crystal & space group & functional & result & observed \\
\hline
O6 Pb2 Pt1 & Pnnm, orthorhombic & r2SCAN meta-GGA & ΔE_f -0.87 eV/atom & - \\
B1 S3 Th4 & Cmmm, orthorhombic & r2SCAN meta-GGA & compression modulus 113 GPa & - \\
ordered ZnTe0.25Se0.75 & P-43m, cubic & an optimally tuned hybrid with spin-orbit coupling & calculated energy gap 2.40 eV & - \\
beta-TeO3 & - & DD-r2SCANH with spin-orbit coupling & calculated energy gap 3.74 eV & band gap 3.25 eV (VF3-type rhombohedral (phase I, beta-TeO3), powder) \\